| Compound | Space group | Case | Method | Remark | Result | lab value |
|---|---|---|---|---|---|---|
| Ca3Si4 | Immm, No. 71 | - | r2SCAN | - | shear modulus 42 GPa; Young's modulus 102 GPa | - |
| AlSn15O32 | Fmmm, No. 69 | - | PBEsol | - | bulk modulus 190 GPa | - |
| KCdAs | P4/nmm, No. 129 | - | r2SCAN+rVV10 | - | density 4.65 g/cm³; energy above competing phases -116 meV/atom; cohesive energy 2.33 eV/atom | - |
| Ni2Te3O8 | C2/c, No. 15 | (110) slab | the study of adsorption in HSE06+D4 (starting from r2SCAN's structures) | - | adsorption energy of CO by HSE06+D4 -0.48 eV | - |
| Ho2NiAl8 | P4/mmm, No. 123 | - | r2SCAN | 4f moments left out | net magnetic moment 0.00 μB/atom | - |
| ZrNCl | R-3m, No. 166 | - | r2SCAN+D4 | - | volume 17.5 Å³/atom | volume 17.29 Å³/atom (diffraction) |
| Hf2Ni7 | C2/m, No. 12 | (130) slab, no spin | r2SCAN | - | surface energy 2.42 J/m2 | - |
| ScHf6N8 | Fm-3m, No. 225 | O_{i} defect | revTPSS | - | binding energy of one added O atom -0.52 eV; volume that one added O atom takes up 10.2 Å³; change of the cell's net moment with one O atom added 0.00 μB | - |